HSEsol gives Ca₂Cu₃ZnGe₄ (P4̄m2, no. 115) a mean density of states in a window of roughly ±0.4 eV centred on EF of 0.270 states/eV per atom.

PET-OMat-S (machine-learned potential) gives SnSiCo₆Ge₄ (P6/mmm, no. 191) a bulk modulus B of 161 GPa.

DFT-HSE06 gives a neutral Au self-interstitial (Auᵢ) in Ti₃AuC (Pm3̄m, no. 221) (40-atom cell, from the pure elements) (remark: doubtful: it includes the strain energy of another functional's geometry) an E_form of 4.29 eV.

optB88-vdW predicts that a Bi dopant on a Sb site (Bi_Sb) (site 1 of 3) in SbTe (P3̄m1, no. 164) (1 in 24) (remark: doubtful: it includes the strain energy of another functional's geometry) has a substitution energy of -0.26 eV.

DFT-r2SCAN gives the (112̄0) face of ScCu₄P₂ (R3̄m, no. 166) (3.9 Å film) a γ_surf of 1.12 J m-2.

HSE06+D3 predicts that a sheet of hafnium disulphide (HfS₂) (R3̄m, no. 166) (1 layer) has an average nearest-neighbor distance of 2.535 Å, a thickness excluding van der Waals radii of 2.869 Å and an a of 3.621 Å.

SG4 predicts that the (11-20) surface of MgCd2STe2 (P3m1) (8.8 Å film) has a VBM depth below vacuum of 5.52 eV.

r2SCAN+rVV10 gives a Sb dopant on a Te site (Sb_Te) in Li₂BaSiTe₄ (I4̄2m, no. 121) (1 in 16) a net spin magnetisation per cell of 1 Bohr magnetons and a maximum spin magnetic moment on a single atom of 0.258 Bohr magnetons.

MACE-MPA-0 (machine-learned potential) predicts that a Cd dopant on an Ag site (Cd_Ag) in CrAg₃Se₄ (P4̄3m, no. 215) (1 in 12) has a substitution energy of -0.82 eV.

DFT (LDA) gives the (112̄0) face of InCrO₂ (R3̄m, no. 166) (6.0 Å film) a net magnetization of 0.69 μB/atom.

In the lab, GaP0.6As0.4 (alloy, F-43m) shows a smallest direct gap of 2.16 eV (polycrystal, 1e+17 carriers per cm³, 300 K, electroreflectance). HSE06@PBE gives Ga₅P₃As₂ (C2, no. 5) a calculated direct band gap of 2.094 eV.

DFT-r2SCAN predicts that LaCuAu2 (Cmcm) has a polycrystalline transverse sound velocity of 1.487 km/s and a ΘD (elastic) of 179.1 K.

MS-PBEl gives a neutral Se-on-Mo antisite (next to 5 Se and 1 Te) in Ta2Mo2Se7Te (Pm) (24-atom cell) a mean density of states in a window of roughly ±0.4 eV centred on EF of 0.419 states/eV per atom.

DFT-PBEsol predicts that the (100) surface of SrPt2SnAs (P21/m) (9.1 Å film) has a work function φ of 4.01 eV.

DFT-PBEsol gives Fe₂Al₃ (I4/mmm, no. 139) a bulk modulus B of 165 GPa.

DFT-r2SCAN gives the (001) face of PtAg₈ (I4/mmm, no. 139) (8.0 Å film) (remark: doubtful) a mean density of states in a window of roughly ±0.2 eV centred on EF of 0.307 states/eV per atom.

DFT (LDA) gives a Si dopant on an As site (Si_As) in xenotime-type scandium arsenate (16.7% Si) a net spin magnetisation per cell of 0.997 Bohr magnetons and a maximum spin magnetic moment on a single atom of 0.155 Bohr magnetons.

DFT-r2SCAN gives a neutral vacant Co site (Va_Co) in CoMoP₂ (P6₃/mmc, no. 194) (32-atom cell) a mean outward NN displacement Δr around the defect of 0.002 Å and a largest host-atom relaxation distance of 0.054 Å.

DFT-r2SCAN predicts that the (112̄0) face of ZnAlAsSe (R3m, no. 160) (8.0 Å film) has a γ_surf of 0.63 J m-2.

DFT-r2SCAN predicts that a neutral Au-on-vanadium antisite (Au_V) in Ti₅VAu₂ (P4̄m2, no. 115) (32-atom cell) has a mean outward NN displacement Δr around the defect of 0.036 Å and a largest host-atom relaxation distance of 0.152 Å.

GAM gives Pt₄Cu₅ (I4/mmm, no. 139) a mean density of states in a window of roughly ±0.2 eV centred on EF of 0.678 states/eV per atom.

DFT-HSE06 gives CsLiSe (P2₁/m, no. 11) a calculated E_gap of 2.79 eV.

optB88-vdW predicts that the (101) face of Hf₄NbZn₅ (P4/mmm, no. 123) (6.5 Å film) has a work function φ of 4.29 eV.

DFT-r2SCAN predicts that Ni₄CuAuAl₁₀ (C2, no. 5) has a calculated density of 5.866 g/cc, an average nearest-neighbor distance of 2.530 Å, an a of 9.196 Å, a lattice parameter b of 10.48 Å, a lattice constant c of 5.577 Å and a lattice parameter β (conventional cell) of 126.3 deg.

DFT-HSE06 predicts that a Sn dopant on a Ta site (Sn_Ta) (site 2 of 2) in Ta₃Ti₂VC₆ (P1̄, no. 2) (1 in 6) has a mean density of states in a window of roughly ±0.4 eV centred on EF of 0.297 states/eV per atom.

DFT-HSE06 gives a neutral vacant B site (Va_B) in YPd₃AuB (P3̄1m, no. 162) (36-atom cell) a mean density of states in a window of roughly ±0.4 eV centred on EF of 0.284 states/eV per atom.

In experiments on Mn3Ge (Pm-3m), the ordered moment is 0.87 μB (powder, for Mn, saturation magnetisation per Mn). r2SCAN+rVV10 gives L12 Mn3Ge (Pm-3m) a mean density of states in a window of roughly ±0.4 eV centred on EF of 0.733 states/eV per atom, a spin polarization near EF of -33.37 % and a maximum spin magnetic moment on a single atom of 3.219 Bohr magnetons.

SevenNet-l3i5 (machine-learned potential) gives Fe₂CoPd₃ (P4/mmm, no. 123) an atomic volume of 13.9 Å³/atom.

DFT (LDA) gives the (110) face of V₃Mo₂Rh (P4/mmm, no. 123) (8.6 Å film) a mean density of states in a window of roughly ±0.2 eV centred on EF of 1.166 states/eV per atom.

DFT-r2SCAN predicts that a Cr dopant on a vanadium site (Cr_V) in VNiGe (P6₃mc, no. 186) (1 in 12) (remark: doubtful: the cells may be in different spin or electronic states, so their differences needn't come from the stated change) has a mean density of states in a window of roughly ±0.4 eV centred on EF of 0.699 states/eV per atom, a spin polarization near EF of 3.59 % and a net spin magnetisation per cell of 6.101 Bohr magnetons.

rev-vdW-DF2 gives a (001) film of RhPt₃In (about 8 Å thick ({110} on the underlying tetragonal axes), with Cd for the outermost In) a mean density of states in a window of roughly ±0.2 eV centred on EF of 1.147 states/eV per atom.

DFT-HSE06 gives the (112̄0) face of Zr₂AlC (R3̄m, no. 166) (9.9 Å film) (remark: doubtful: it includes the strain energy of another functional's geometry) a γ_surf of 2.34 J m-2.